First-principles data

Formula, Space group, Case, Functional, Remark, Result, measured
Ge2SnSiO8, Pm, "+1% biaxial strain in the (001) plane, other dimensions held", DFT (PBEsol), -, "hole mass (harmonic mean over directions) 1.356 m_e; energy relative to the unstrained cell 3.152 meV/atom; mean in-plane stress, positive in tension 5.513 GPa", -
CsPt2Se3, R-3m, at 6 GPa, DFT (LDA), -, computed band gap 0.72 eV, -
orthorhombic Ga2Al2AsP3, "Fmm2, orthorhombic", +1% axial strain in the [010] direction, GW (G₀W₀@PBE), -, computed band gap 1.95 eV, -
IrNiSi2, Pmm2, -, DFT (PBEsol), -, lattice constant a 2.906 Å; lattice constant b 3.470 Å; lattice constant c 4.933 Å; density 10.25 g/cm³; mean distance to the nearest neighbour 2.358 Å; shortest distance from Ni to its first shell of neighbours 2.298 Å, -
rhombohedral YInGa2O6, "R3, rhombohedral", -, PBEsol0, -, computed smallest direct gap 4.991 eV, -
trigonal In3GaTe2S2, "P3m1, trigonal", ε_biax = -0.75% in the (0001) plane, optB88-vdW, -, mean electron mass 0.08 m_e, -
hexagonal Ba3PbTa2O9, "P63/mmc, hexagonal", -, AM05, doubtful, mean electron mass 1.20 m_e, -
tetragonal calcium titanium trioxide perovskite, -, +2.25% axial strain in the [100] direction, PET-MAD-S 1.6 (machine-learned potential), -, volume 11.3 Å³/atom, "unstrained CaTiO3 (I4/mcm): volume 11.76 Å³/atom (298 K, diffraction)"
HfTa2Nb2N5, I4mm, -, MACE-MPA-0 (machine-learned potential), -, volume 11.2 Å³/atom, -
orthorhombic HfPd, "Cmcm, orthorhombic", -, PET-OMAD-S (machine-learned potential), -, lowest optical phonon at the zone centre (negative if imaginary) 90.35 cm⁻¹, -
hexagonal ordered Sc0.5Al0.5N, "P-6m2, hexagonal", keeping the InAlN2 lattice, GW (G₀W₀@PBE), -, computed smallest direct gap 2.603 eV, -
orthorhombic Na2PtO3, "Fddd, orthorhombic", ε_biax = -3% in the (001) plane, DFT (PBEsol), -, computed smallest direct gap 1.604 eV, -